First-principles data

Q: What does DFT (PBEsol) give for pyrochlore Lu2Ti2O7 (space group Fd-3m) (-1% biaxial strain in the (001) plane)?
A: The calculated density is 7.696 g/cm^3, the mean nearest-neighbour (NN) spacing is 1.990 angstrom, the shortest Lu–neighbor distance in the first coordination shell is 2.138 angstrom, the first-shell Lu bond distance (max.) is 2.392 angstrom and the out-of-plane strain normal to (001) is 0.671 %.
Experimentally, unstrained Lu2Ti2O7 (Fd-3m) has a density of 7290 kg/m³.

Q: What does PBE0@PBE give for Ba3ZrSn2O9 (space group P4/mmm) (+2.4% biaxial strain in the (001) plane)?
A: The theoretical smallest valence-to-conduction band gap at the same k-point is 3.516 eV.

Task: estimate the DFT (PBEsol) result for SnCdSSe (space group R3m, no. 160).
Answer: calculated density 6.148 g/cm^3, mean nearest-neighbour (NN) spacing 2.798 angstrom, unit-cell parameter a 4.052 angstrom, unit cell dimension c 19.49 angstrom and average distance from the Cd site to its 6 nearest neighbors 2.787 angstrom

Task: estimate the PBE+D3(BJ) result for Ag₅CuSn₂ (space group Pmm2, no. 25) (-1.5% uniaxial strain parallel to [100]).
Answer: DOS within ~0.2 eV of EF 0.281 states/eV per atom

Task: estimate the r2SCAN+D3(BJ) result for rutile TiO2 (space group P42/mnm) (+1% biaxial strain in the (001) plane).
Answer: E(ε) − E(0) 2.481 meV atom⁻¹ and average in-plane normal stress (+ tensile, − compressive) 3.793 GPa

Task: estimate the PBE+U result for LuVB₂O₆ (space group R3̄, no. 148).
Answer: enthalpy of formation -3.15 eV/atom

Q: What does r2SCAN meta-GGA give for Ti₃W₃Ir₂ (space group Pmm2, no. 25) ((001) in-plane biaxial strain of +1.2%)?
A: The theoretical Eg is 0.00 eV.

Task: estimate the rigid-ion Morse (force field) result for ordered Sn₀.₇₅Si₀.₂₅O₂ (space group Immm, no. 71) ((001) in-plane biaxial strain of +0.75%).
Answer: E(ε) − E(0) 1.744 meV atom⁻¹ and average in-plane normal stress (+ tensile, − compressive) 3.314 GPa

Q: What does DFT (PBEsol) give for Mg6AuPd (space group P4/mmm) (remark: doubtful: the k-mesh, or the interpolation on it, may be too coarse)?
A: The DOS within ~0.2 eV of EF is 0.299 states/eV per atom.

Q: What does DFT-LDA give for ordered Ta₁.₅Nb₁.₅Sn (space group Pmm2, no. 25) (+2% uniaxial strain parallel to [100])?
A: The DOS within ~0.2 eV of EF is 1.243 states/eV per atom.

Q: What does MACE-MPA-0 (machine-learned potential) give for SnWO5 (space group Amm2)?
A: The lowest optical-branch frequency at the BZ center (negative for an imaginary mode) is -60.69 cm-1.

Q: What does vdW-DF-cx give for CdCl2-type CoCl₂ (+0.8% uniaxial strain parallel to [112̄0])?
A: The lowest optical-branch frequency at the BZ center (negative for an imaginary mode) is 161.3 cm-1.

Q: What does PBE+U give for CdCoTi₂O₆ (space group Pmc2₁, no. 26)?
A: The magnetic moment is 0.30 μB/atom.

Task: estimate the DFT (PBEsol) result for Ti2N2O (space group Cmc21) (+2% uniaxial strain along [100]).
Answer: E(ε) − E(0) 2.163 meV atom⁻¹ and uniaxial stress (+ tensile, − compressive) 2.203 GPa

Q: What does SCAN give for In4GaAlAs6 (space group P3m1) (remark: doubtful: the gap is so narrow that the bands may be inverted)?
A: The orientationally averaged effective hole mass (harmonic average) is 0.065 m_e.

Q: What does RPBE give for cubic BAs (space group F4̄3m, no. 216) ((001) in-plane biaxial strain of -1.6%)?
A: The lowest optical-branch frequency at the BZ center (negative for an imaginary mode) is 683.2 cm-1.

Task: estimate the DFT (PBE) result for ordered Hf₀.₅Zr₀.₅VSi₂ (space group Pmmm, no. 47) (at the lattice parameters of HfZrTi₂Si₄).
Answer: DOS within ~0.2 eV of EF 0.654 states/eV per atom

Task: estimate the HSE06 hybrid DFT result for Sc₂O₃ (space group C2/m, no. 12) (at the lattice parameters of In₂O₃).
Answer: theoretical Eg 5.58 eV
Experimentally, unstrained Sc2O3 (Ia-3) has a band gap of 6.3 eV.

Q: What does DFT (PBEsol) give for Na₂CaSnO₄ (space group C2/m, no. 12) ((010) in-plane biaxial strain of +1.6%)?
A: The unit-cell parameter a is 11.31 angstrom, the b-axis length is 3.237 angstrom, the unit cell dimension c is 5.816 angstrom, the calculated density is 4.259 g/cm^3, the mean nearest-neighbour (NN) spacing is 2.206 angstrom and the shortest O–neighbor distance in the first coordination shell is 2.078 angstrom.

Task: estimate the DFT (PBE) result for CuAgInGaO₄ (space group P3m1, no. 156).
Answer: volume 13.3 Å3/atom

Q: What does DFT (PBE) give for PrMn₂Ge₂C (space group P4/mmm, no. 123)?
A: The DOS within ~0.2 eV of EF is 1.599 states/eV per atom, the spin polarization around the Fermi energy is 59.00 % and the largest local spin magnetic moment μ_spin is 1.888 μ_B.

Q: What does LAK give for a freestanding sheet of MgAl₂H₈ (+0.5% in-plane biaxial strain)?
A: The ionisation energy is 8.23 eV.

Q: What does r2SCAN+D3(BJ) give for PAsO₄ (space group Pnma, no. 62) (remark: doubtful)?
A: The orientationally averaged effective hole mass (harmonic average) is 3.440 m_e.

Task: estimate the LAK result for a freestanding sheet of Sc₄O₃Se₃.
Answer: ionisation energy 5.84 eV